## tetragonal Ta2MoRh (No. 123)
DFT (r2SCAN) results
atomic volume: 16 Å³ per atom

## trigonal Mg3Cu3S4Te2 (No. 156), at 1 GPa
PET-OMat-S (machine-learned potential) results
atomic volume: 22 Å³ per atom

## monoclinic Ba2SrCaSe4 (No. 10)
DFT (r2SCAN) results
atomic volume: 32 Å³ per atom

## tetragonal SrCa3Au2Sb2 (No. 115)
DFT (r2SCAN) results
atomic volume: 27 Å³ per atom

## rhombohedral In2LuAlS6 (No. 146)
MACE-MPA-0+D3(BJ) (machine-learned potential) results
atomic volume: 21 Å³ per atom

## tetragonal SrLa2Ga3 (No. 123)
hybrid DFT (HSE06) results
atomic volume: 28 Å³ per atom

## CdSiN2 (I-42d), +1.2% biaxial strain in the (001) plane
DFT (LDA) results
atomic volume: 11 Å³ per atom

## SrSi2-type BaSi2, +1.2% biaxial strain in the (001) plane
PET-OMat-S (machine-learned potential) results
atomic volume: 26 Å³ per atom
experimental value: unstrained BaSi2 (P-3m1): volume 25.20 Å³/atom (diffraction)

## orthorhombic ZrNb (No. 74)
DFT (PBEsol) results
atomic volume: 19 Å³ per atom

## rhombohedral ZnCAs2 (No. 166)
PBEsol+D3(BJ) results
atomic volume: 20 Å³ per atom

## WRu2Ni (P4/mmm), +1% uniaxial strain along [001]
hybrid DFT (HSE06) results
atomic volume: 13 Å³ per atom

## monoclinic Be2TeO (No. 8)
PET-OMAD-S (machine-learned potential) results
atomic volume: 16 Å³ per atom